DFT results

[DFT-PBEsol] In2P2S2Te5Se (space group P1): hole effective mass (harmonic mean over directions) = 0.282 m₀, isotropic shear modulus μ (Hill approximation) = 9.51 GPa, E_VRH = 24.69 GPa, maximum zone-centre vibrational frequency of the computational cell = 504.8 cm-1, mixing energy relative to InPSSe3 and InPSTe3 in the P1 structure = 5.898 meV per atom, VRH Poisson's ratio = 0.298
[DFT-PBEsol] Ba1 Bi1 Br1 Ca1 (space group R-3m, No. 166): hole effective mass (harmonic mean over directions) = 1.362 m₀, isotropic shear modulus μ (Hill approximation) = 12.86 GPa, E_VRH = 33.59 GPa, elastic tensor component C11 = 45.29 GPa, elastic tensor component C12 = 24.84 GPa, elastic tensor component C13 = 20.87 GPa
[SOGGA11] Ba1 Bi1 Ca1 O6 P1 (space group R3, No. 146): hole effective mass (harmonic mean over directions) = 1.621 m₀
[MN15-L] Pt1 Se6 Sn2 (space group P-31m, No. 162): hole effective mass (harmonic mean over directions) = 0.443 m₀
[DFT-PBEsol] ordered SrS0.25Se0.75 (space group P4/mmm, No. 123): hole effective mass (harmonic mean over directions) = 0.427 m₀, isotropic shear modulus μ (Hill approximation) = 30.41 GPa, E_VRH = 75.07 GPa, elastic tensor component C11 = 85.28 GPa, elastic tensor component C12 = 40.22 GPa
[DFT-r2SCAN] Ag1 As1 Cs2 (space group Cmcm, No. 63): hole effective mass (harmonic mean over directions) = 1.246 m₀
[DFT-r2SCAN] Mg2 S2 Se3 Te1 Zn4 (space group C2, No. 5): hole effective mass (harmonic mean over directions) = 0.421 m₀, maximum zone-centre vibrational frequency of the computational cell = 339.9 cm-1, mixing energy relative to MgZn2SSe2 and MgZn2STe2 in the Imm2 structure = 0.170 meV per atom
[mBJ] Cs3 F1 O4 S1 (space group P-43m, No. 215) (remark: doubtful): hole effective mass (harmonic mean over directions) = 4.264 m₀
[DFT-PBEsol] half-Heusler TaIrGe: hole effective mass (harmonic mean over directions) = 0.652 m₀, isotropic shear modulus μ (Hill approximation) = 81.26 GPa, E_VRH = 216.7 GPa, elastic tensor component C11 = 295.1 GPa, elastic tensor component C12 = 177.9 GPa
[r2SCAN+D3(BJ)-ATM] ordered Mg0.5Zn0.5Sc2O4 (space group R3m, No. 160): hole effective mass (harmonic mean over directions) = 2.925 m₀
[r2SCAN+D4] In2 S1 Se2 (space group I41md, No. 109): hole effective mass (harmonic mean over directions) = 0.523 m₀
[DFT (LDA)] half-Heusler YNiBi, at 2 GPa (remark: doubtful: the gap is so narrow that the bands may be inverted): hole effective mass (harmonic mean over directions) = 0.214 m₀; vs experiment: YNiBi (F-43m) at ambient pressure: hole mass 0.4 m_e (powder, 300 K, density-of-states mass from Seebeck and Hall data)
[TASK] ordered PbS0.5Se0.25Te0.25 (space group R3m, No. 160): hole effective mass (harmonic mean over directions) = 0.161 m₀
[LDA+U] palladium dioxide (PdO2) (space group P-3m1, No. 164): hole effective mass (harmonic mean over directions) = 4.569 m₀
[WC] ScAuO2 (space group R-3m): hole effective mass (harmonic mean over directions) = 0.368 m₀
[rSCAN] HfAuAl (space group F-43m): hole effective mass (harmonic mean over directions) = 0.943 m₀
[MS0] Bi1 La1 Mn1 O6 (space group P312, No. 149) (remark: not the ground state; doubtful): hole effective mass (harmonic mean over directions) = 3.435 m₀
[rVV10] Cl1 H1 Te1 Zr1 (space group R3m, No. 160): hole effective mass (harmonic mean over directions) = 0.885 m₀, isotropic shear modulus μ (Hill approximation) = 22.59 GPa, E_VRH = 56.80 GPa, elastic tensor component C11 = 130.6 GPa, elastic tensor component C12 = 33.65 GPa
[r2SCAN+D3(BJ)] In2 S2 Se1 (space group I41md, No. 109) (remark: doubtful): hole effective mass (harmonic mean over directions) = 0.797 m₀
[DFT-PBEsol] Al2 Si1 Te1 (space group I-42d, No. 122): hole effective mass (harmonic mean over directions) = 0.244 m₀, isotropic shear modulus μ (Hill approximation) = 29.11 GPa, E_VRH = 74.56 GPa, elastic tensor component C11 = 82.57 GPa, elastic tensor component C12 = 43.63 GPa
[DFT-PBEsol] ordered Cs0.5Rb0.5MgSb (space group P4mm, No. 99): hole effective mass (harmonic mean over directions) = 0.472 m₀, isotropic shear modulus μ (Hill approximation) = 12.61 GPa, E_VRH = 31.32 GPa, elastic tensor component C11 = 49.52 GPa, elastic tensor component C12 = 6.98 GPa
[HISS+SOC] F6 In1 Mg1 Tl1 Zn1 (space group F-43m, No. 216) (remark: doubtful): hole effective mass (harmonic mean over directions) = 1.238 m₀
[r2SCAN+rVV10] Bi1 In1 Lu2 O6 (space group R3, No. 146): hole effective mass (harmonic mean over directions) = 2.906 m₀
[r2SCAN+D3(BJ)] ordered PbCaI0.5Br3.5 (space group Cm, No. 8): hole effective mass (harmonic mean over directions) = 0.779 m₀
[DFT-r2SCAN] NaAlSbH (space group P63mc): hole effective mass (harmonic mean over directions) = 0.281 m₀
[r2SCAN+rVV10] Ca3 Cl2 I1 In3 S3 (space group Cm, No. 8): hole effective mass (harmonic mean over directions) = 0.742 m₀, maximum zone-centre vibrational frequency of the computational cell = 268.4 cm-1, mixing energy relative to CaInSCl and CaInSI in the R3m structure = 1.518 meV per atom
[DFT-r2SCAN] Zn2OS (space group Pmmn): hole effective mass (harmonic mean over directions) = 0.593 m₀, maximum zone-centre vibrational frequency of the computational cell = 532.0 cm-1
[MS0] ordered Zn0.25Cd0.5Hg0.25S0.75Se0.25 (space group Pm, No. 6): hole effective mass (harmonic mean over directions) = 0.254 m₀, mixing energy relative to Cd3HgS3Se and Zn3HgS3Se in the Amm2 structure = 16.96 meV per atom
[DFT (LDA)] PtCl3I (space group C2/m) (remark: doubtful): hole effective mass (harmonic mean over directions) = 1.506 m₀
[TM] lithium fluorosilicate (Li2SiF6) (space group P-31m, No. 162) (remark: doubtful): hole effective mass (harmonic mean over directions) = 6.132 m₀
[EV93] Al1 Bi2 O6 Sc1 (space group R-3, No. 148) (remark: doubtful): hole effective mass (harmonic mean over directions) = 1.632 m₀
[rev-vdW-DF2] MgAg2SiSe4 (space group I-42m): hole effective mass (harmonic mean over directions) = 0.785 m₀